Crystal & Space group & System & Theory & Remark & Result & experiment \\
\hline
tetragonal LaZnSbO & P4/nmm & - & SevenNet-l3i5 (machine-learned potential) & - & G$_{VRH}$ 16.77 GPa; isotropic Young's modulus in the Voigt–Reuss–Hill (VRH) scheme 45.89 GPa; elastic constant C$_{11}$ 100.7 GPa; elastic constant C$_{12}$ 56.67 GPa; elastic constant C$_{13}$ 42.56 GPa; elastic constant C$_{33}$ 62.25 GPa & - \\
monoclinic Co$_{5}$Pd$_{3}$ & C2/m & - & WC & - & density of states within about 0.2 eV of the Fermi energy 1.005 states/eV per atom; electron spin polarization in an energy window around E$_{F}$ -72.76 %; maximum atom-resolved spin moment 1.881 Bohr magnetons & - \\
InS (indium(II) sulfide) & - & free-standing 2D crystal & HSE06@PBE & - & calculated band gap 2.76 eV & - \\
orthorhombic ordered HgS$_{0.5}$Se$_{0.5}$ & Amm2 & - & r2SCAN+rVV10 & - & density of states within about 0.2 eV of the Fermi energy 0.325 states/eV per atom; Fermi velocity averaged over the Fermi surface 6.062 10⁵ m/s & - \\
hexagonal NbRuB & P$\bar{6}$2m & - & PBE & - & cell volume per atom 12.3 Å^3/atom & - \\
wurtzite InP & P63mc & - & GFN1-xTB (tight binding) & - & G$_{VRH}$ 25.06 GPa; isotropic Young's modulus in the Voigt–Reuss–Hill (VRH) scheme 66.93 GPa; elastic constant C$_{11}$ 102.3 GPa; elastic constant C$_{12}$ 53.15 GPa; elastic constant C$_{13}$ 43.21 GPa; elastic constant C$_{33}$ 126.7 GPa & InP (F-43m): Young's modulus = 95 GPa (polycrystal); InP (zincblende, F-43m): shear modulus = 36.5 GPa (isotropic polycrystal average) \\
Ga5InN6 & P3m1 & - & PBEsol & - & calculated band gap 0.67 eV & - \\
hexagonal diamond (carbon) & - & - & r²SCAN & - & calculated min. direct gap 5.226 eV & C (diamond, Fd-3m): smallest direct gap = 7.3 eV (Γ25'v to Γ15c) \\
orthorhombic ordered Hf$_{0.25}$Zr$_{0.75}$O$_{2}$ & Amm2 & under uniaxial strain of +0.5% in the [100] direction & HSE06@PBE & - & calculated band gap 6.16 eV & - \\
NiCo2SiGe & P-6m2 & -1.5% biaxial strain in the (0001) plane & PBE & - & relative change in the (0001) interplanar spacing 1.002 % & - \\
cubic KI (potassium iodide) & Fm$\bar{3}$m & - & PBEsol+D3(BJ) & without LO-TO splitting & maximum zone-center phonon frequency (no LO-TO splitting) 117 cm⁻¹ & KI (Fm-3m): highest zone-centre phonon = 101 cm⁻¹ (film, far-infrared transmission) \\
Sn2Al & I4/mmm & on the lattice of In2Al & optB88-vdW & doubtful: the k-mesh, or the interpolation on it, may be too coarse & density of states within about 0.2 eV of the Fermi energy 0.562 states/eV per atom; Fermi velocity averaged over the Fermi surface 10.97 10⁵ m/s & - \\